When the (001) surface of rock-salt CdS [Fm-3m] (16.2 Å film) is calculated with DFT (PBE), the ionization energy is 5.11 eV. Experiment gives CdS (phase not stated) an ionisation energy of 7.26 eV (photothreshold). We ran DFT (PBE) on silicon (110) (H-passivated thin film, t = 3.9 Å) and found that its ionization energy is 5.14 eV. When a sheet of rhombohedral antimony(III) telluride (2L) is calculated with r2SCAN meta-GGA, the ionization energy is 4.84 eV. We ran DFT (PBE) on the (11-20) surface of MgCdSe2 [P3m1] (6.5 Å film) and found that its ionization energy is 5.97 eV. We ran HSE06@PBE on anatase-type tin dioxide (100) (6.0 Å thick film) and found that its ionization energy is 7.90 eV. Experimentally, SnO2 (rutile, P42/mnm) has an ionisation energy of 8.5 eV. We ran DFT (PBEsol) on a sheet of ordered GaSe0.75S0.25 (remark: doubtful) and found that its ionization energy is 6.02 eV. When the (001) surface of Hg [Im-3m] (5.7 Å film) is calculated with WC, the ionization energy is 5.08 eV. When orthorhombic MgCoO2 (100) [Pmn2_1] (8.2 Å thick film) is calculated with r2SCAN meta-GGA (remark: not the ground state), the ionization energy is 3.98 eV. We ran PBEsol+U on orthorhombic titanium dioxide (001) [Pnma] (4.5 Å thick film) and found that its ionization energy is 5.95 eV. When TiO2 (P42/mnm) is measured, the ionisation energy is 7.36 eV (single crystal, (001) face, photoelectron spectroscopy). When a sheet of monoclinic ordered PdTe0.5Se1.5 [P2_1] (2L) is calculated with HSEsol (remark: doubtful), the ionization energy is 5.41 eV. We ran r2SCAN meta-GGA on a sheet of molybdenum disulphide and found that its ionization energy is 6.12 eV. When orthorhombic Si3GeSn2 (100) [Imm2] (H-passivated thin film, t = 4.1 Å) is calculated with DFT (PBEsol), the ionization energy is 4.78 eV.